Computed values

ordered Ti0.25Hf0.25Zr0.5 (Cmmm, #65) by OFR2 (remark: doubtful: it includes the strain energy of another functional's geometry) => formation energy 0.10 eV atom⁻¹
BiLaK2Se4 (P2/m, #10) by r²SCAN => highest zone-center phonon frequency of the computed cell 168.2 cm-1
Rh3Ni3Sc2B4 (Cmmm, #65) by GGA-PBEsol (remark: doubtful: the cell and its end members may not have kept one structure) => excess enthalpy over a mechanical mixture of P6/mmm ScRh3B2 and P6/mmm ScNi3B2 13.32 meV atom⁻¹
TiPd2In (Fm-3m) by rVV10 => bulk modulus B 140 GPa
ZnAgKS2 (P2/c, #13) by r²SCAN => atomic volume 24.4 Å^3/atom
CdK2SiTe4 (I-42m, #121), strained +3.6% in shear between [110] and [001] by HSE => theoretical Eg 1.83 eV
Li2Ca (Fd-3m, #227) by r²SCAN => crystallographic density Dx 1.049 g/cm3, mean nearest-neighbour distance 3.293 Å, lattice parameter a 8.807 Å, mean bond length between the Li site and its 6 nearest neighbours 3.114 Å [experiment: a = 8.856 Å (diffraction)]
NiHf (P21/m) by GGA-PBEsol => theoretical Eg 0.00 eV